Simulation summary

rubidium platinum selenide (Rb<sub>2</sub>Pt<sub>3</sub>Se<sub>4</sub>) (No. 69) by PBEsol, Reuss's bound at 300 K -> B<sub>R</sub> (300 K, PBEsol) 14.3 GPa
La(CN2)F (Cmcm) by DFT (r2SCAN) -> net magnetic moment μ 0.0 μB per atom
K2P3 (Fmmm) by r²SCAN+rVV10 -> incompressibility 21 GPa
A15 V3Ir (Pm-3n) by DFT (r2SCAN) -> shear modulus of elasticity 134 GPa, Young's modulus of elasticity 343 GPa
tantalum niobium carbide (TaNbC) (No. 156) by rev-vdW-DF2 -> net magnetic moment μ 0.0 μB per atom
B1 Ir1 S3 (C2/m, no. 12) by DFT (r2SCAN) -> V/N 15 Å³ per atom
thallium arsenide (TlAs) (No. 14) by r²SCAN+rVV10 -> net magnetic moment μ 0.0 μB per atom
Eu-Mg-Pt compound EuMgPt (No. 62) by DFT (r2SCAN) -> ΔH<sub>f</sub> -0.9 eV atom⁻¹
TiSe2 (P-3m1), no spin by DFT (PBE) -> density 4.68 g/cm3, atomisation energy per atom 4.63 eV atom⁻¹, DOS(E<sub>F</sub>) 0.30 per eV per atom [observed: TiSe2 (P-3m1): cohesive energy 4.49 eV per atom (heats of formation); TiSe2 (hexagonal, P-3m1): density 5.26 g/cm³]
lutetium thallium carbide (Lu<sub>3</sub>TlC) (No. 221) by DFT (r2SCAN) -> computed E<sub>gap</sub> 0.0 eV
copper manganese chloride (CuMn<sub>2</sub>Cl<sub>6</sub>) (No. 12) by r²SCAN+U -> V/N 21 Å³ per atom
L10 NiFe by DFT (r2SCAN) -> density 8.52 g/cm3, formation energy with respect to competing phases -8 meV atom⁻¹, atomisation energy per atom 4.76 eV atom⁻¹, DOS(E<sub>F</sub>) 0.61 per eV per atom [observed: NiFe (tetrataenite, P4/mmm): density 8.28 g/cm³]
molybdenum oxide (MoO<sub>3</sub>) (No. 46) by DD-r²SCANH with spin-orbit coupling -> computed E<sub>gap</sub> 1.2 eV [observed: MoO3 (orthorhombic alpha-MoO3, Pnma): band gap 3.2 eV]
CuTeSeBr (No. 19) by r²SCAN+rVV10 -> density 5.21 g/cm3, formation energy with respect to competing phases 23 meV atom⁻¹, atomisation energy per atom 2.94 eV atom⁻¹
PH<sub>2</sub>Cl (No. 36) by r²SCAN+D4 -> computed minimum direct band gap 4.21 eV
Na4CuMn5O10 (C2/m) by DFT (r2SCAN) -> density 4.56 g/cm3, formation energy with respect to competing phases 48 meV atom⁻¹, atomisation energy per atom 4.55 eV atom⁻¹
Mn<sub>4</sub>NCl<sub>5</sub> (No. 82) by r²SCAN+U -> net magnetic moment μ 0.0 μB per atom
niobium cobalt aluminum silicide (Nb<sub>4</sub>Co<sub>8</sub>Al<sub>3</sub>Si) (No. 139) by DFT (r2SCAN) -> V/N 13 Å³ per atom
Pt-Cd-Zn-Ga compound Pt<sub>2</sub>CdZnGa<sub>2</sub> (No. 129) by DFT (r2SCAN) -> incompressibility 116 GPa
Ti-Be compound TiBe<sub>3</sub> (No. 166) by DFT (PBE) -> ΔH<sub>f</sub> -0.2 eV atom⁻¹
NpRh2Sn (Fm-3m), no spin by DFT (r2SCAN) -> V/N 18 Å³ per atom
Mn-Co compound MnCo<sub>2</sub> (No. 139) by DFT (r2SCAN) -> largest atom-resolved magnetic moment 3.42 Bohr magnetons, magnetization 2.35 T, magnitude of the spin polarisation P at the Fermi energy 23 %, lowest energy among non-FM spin configurations, referenced to FM 263 meV per magnetic atom
K<sub>2</sub>GeV<sub>3</sub>O<sub>10</sub> (No. 33) by r²SCAN+U -> ΔH<sub>f</sub> -2.3 eV atom⁻¹
barium nickel technetium oxide (Ba<sub>2</sub>NiTcO<sub>6</sub>) (No. 225) by r²SCAN+U -> ΔH<sub>f</sub> -2.3 eV atom⁻¹